PBEsol run on CoRh, thin (100)-oriented layer, approximately 8 Å in thickness, {0001}-oriented with respect to the parent hexagonal axes finished: net magnetic moment μ = 1.2 Bohr magnetons per atom
PBE run on Ga2SrH2 in P-3m1, trigonal finished: near-Fermi-level density of states (DOS, window half-width ≈ 0.4 eV) = 0.061 states/eV per atom
WC run on BiNa, thin (110)-oriented layer, ~14 Å thick ({100} of the parent cubic lattice), outermost Na replaced by Cd (remark: doubtful) finished: near-Fermi-level density of states (DOS, window half-width ≈ 0.2 eV) = 0.468 states/eV per atom
PBEsol run on (11-20)-oriented 211 MAX phase AlZr2C surface, 6.5 Å thick film finished: near-Fermi-level density of states (DOS, window half-width ≈ 0.2 eV) = 0.646 states/eV per atom
r2SCAN+SOC run on (11-20)-oriented WNbCN surface in P3m1, trigonal, 5.8 Å thick film finished: E_vac − EF = 4.4 eV
PBE run on (100)-oriented NiPtSi2 surface in Pmn21, orthorhombic, 7.0 Å thick film finished: near-Fermi-level density of states (DOS, window half-width ≈ 0.2 eV) = 0.409 states/eV per atom
SevenNet-l3i5 (machine-learned potential) run on CdZnSnO4 in Imma finished: B0 = 132 GPa
PBE run on (11-20)-oriented dicalcium nitride surface in R-3m, rhombohedral, 8.9 Å thick film finished: E_vac − EF = 1.2 eV; vs lab value: Ca2N (R-3m): work function = 3.5 eV (photoemission)